Computed values

Calculations on Ag substituting for Li in ferroelectric LiNbO3 in R3c (1 in 8) with DFT-r2SCAN yield an energy of substitution of 4.14 eV.
With HSE06+D3, we obtain for a two-dimensional crystal of trigonal YHBrI in P-3m1, No. 164 (2 layers) a vertical height h between the lowest and highest atoms of 11.75 Å and a mean layer spacing of 7.867 Å.
With MS-PBEl, we obtain for monoclinic TiPt₃Cu₂ in P2/m, No. 10 an average DOS within approximately ±0.4 eV of the Fermi level of 0.402 states/eV per atom.
Calculations on a neutral Pt vacancy (site 1 of 3) in WPt5 in Cmmm (36-atom cell) with DFT-r2SCAN yield an average DOS within approximately ±0.4 eV of the Fermi level of 0.784 states/eV per atom.
With vdW-DF3-opt2, we obtain for a neutral Bi vacancy (site 1 of 2) in InBi4Se7 in P-3m1 (36-atom cell) (remark: doubtful: the average over energy may be far from the value at the Fermi level itself, and can even change the other way) an average DOS within approximately ±0.4 eV of the Fermi level of 0.142 states/eV per atom.
With MVS, we obtain for hexagonal Co₆ZrSi₄ in P-6m2, No. 187 an average DOS within approximately ±0.4 eV of the Fermi level of 0.653 states/eV per atom.
Calculations on trigonal RbFeO₆I in P312, No. 149 with DFT-PBEsol (remark: doubtful) yield a computed largest eigenvalue gap in the neighborhood of the Fermi level of 0.378 eV.
With r2SCAN+SOC, we obtain for Ba substituting for Ca in Ca2PtNi3 in R-3m (1 in 8) (remark: doubtful: it includes the strain energy of another functional's geometry) an energy of substitution of 1.19 eV.
With DFT (LDA), we obtain for the orthorhombic CsK₂CdF₅(100) surface in Immm, No. 71 (8.7 Å film) a valence band maximum below the vacuum level of 6.11 eV.
With r2SCAN+rVV10, we obtain for a Nb-on-Ta substitution in tetragonal tantalum dioxide in I4₁/a, No. 88 (1 in 8) a computed largest eigenvalue gap in the neighborhood of the Fermi level of 1.971 eV and a computed highest occupied to lowest unoccupied eigenvalue gap of 0.258 eV. As measured, TaO2 (P42/mnm) has a band gap of 0.3 eV (film, spectroscopic ellipsometry).
With DFT-PBEsol, we obtain for the tetragonal V₃Cr₂Ru(101) surface in P4/mmm, No. 123 (11.0 Å film) a γ_surf of 3.49 J/m².
Calculations on a sheet of VPt3S2Se6 in Pm (1 layer) with HSE06+D3(BJ) yield a computed band gap of 0.98 eV.
With DFT-PBEsol, we obtain for a S-on-O substitution in tetragonal Ca₄PtBiO in I4mm, No. 107 (1 in 5) an average DOS within approximately ±0.4 eV of the Fermi level of 0.335 states/eV per atom.
With DFT-PBEsol, we obtain for a film with its surfaces parallel to the (001) planes of CaNiIn₂ (about 8 Å thick) an average DOS within approximately ±0.2 eV of the Fermi level of 0.691 states/eV per atom.
Calculations on the tetragonal FePt₄(100) surface in I4/m, No. 87 (6.1 Å film) with HSE12s yield a computed band gap of 0.00 eV.
Calculations on a neutral Pd-on-Te antisite in Cs2PdSeTe in Imm2 (35-atom cell, from the pure elements) with PET-OMAD-S (machine-learned potential) yield a formation energy of 2.61 eV.